Simulation summary

- defect chalcopyrite Ga2CdSe4: WC atomic volume 25.3 Å³/atom [observed: volume = 25.28 Å³/atom (diffraction)]